DFT results

## Be4Li2NaKP4 (C2/m, no. 12)
DFT-PBEsol results
volume: 16 Å³/atom

## In2Pd (I4/mcm, no. 140), under biaxial strain of +1.6% in the (100) plane
DFT-PBEsol results
density of states within about 0.2 eV of the Fermi level: 0.384 states/eV per atom
mean in-plane stress, positive in tension: 1.593 GPa

## Mg3Hg4S5Se2 (R3m)
HSEsol results
calculated band gap: 1.1 eV

## Mg5ZnTe6 (P31m)
DFT-PBEsol results
bulk modulus: 38 GPa

## SrClBr (R-3m, no. 166), under biaxial strain of +1% in the (11-20) plane
DFT-r2SCAN results
static dielectric constant: 8

## W3MoTa (I4mm, no. 107)
DFT-r2SCAN results
remark: doubtful
Drude plasma energy (along c): 5.751 eV

## CsGaTe2 (C2/c), on the lattice of CsGaSe2
DFT-r2SCAN results
calculated band gap: 1.5 eV

## orthorhombic black P, ε_[100] = -1.5%, uniaxial
r2SCAN+D3(BJ) results
remark: without LO-TO splitting
highest zone-center phonon frequency: 491 cm-1
expt.: unstrained P (orthorhombic A17 black phosphorus, Cmce): highest zone-centre phonon 467 cm⁻¹ (Raman)

## Mn (R-3m, no. 166), under biaxial strain of +2% in the (0001) plane
MEAM (force field) results
volume: 13 Å³/atom
expt.: unstrained Mn (I-43m): volume 12.20 Å³/atom (diffraction)

## Sc4Se3SCl4 (Fmm2, no. 42), under biaxial strain of +1% in the (001) plane
rVV10 results
volume: 25 Å³/atom

## CrAu2O2 (P-3m1, no. 164), (0001) in-plane biaxial strain of +1%, no out-of-plane cell relaxation
r2SCAN+rVV10 results
spin polarisation near the Fermi level: 85.38 %
largest spin moment on one atom: 2.422 μB
energy relative to the unstrained cell: 3.007 meV/atom
mean in-plane stress, positive in tension: 3.667 GPa

## InNaS2 (P-3m1, no. 164)
WC results
remark: without LO-TO splitting
highest zone-center phonon frequency: 281 cm-1
expt.: InNaS2 (rhombohedral layered, R-3m): highest zone-centre phonon 293 cm⁻¹ (film, 300 K, Raman)

## CsNa2TaS4 (I-42m)
DFT-HSE06 results
lattice constant a: 7.270 Å
lattice constant c: 9.089 Å
density: 3.374 g/cm³
mean distance to the nearest neighbour: 2.573 Å
mean distance from Na to its 4 nearest neighbours: 2.834 Å

## ZnBeTe2 (Pmn21, no. 31), ε_[001] = +1.2%, uniaxial
DFT-PBEsol results
static dielectric constant: 10

## V3Se2 (I4/mmm, no. 139)
rVV10 results
volume: 17 Å³/atom

## GeSc2S4 (R3m, no. 160)
DFT-HSE06 results
calculated smallest direct gap: 1.605 eV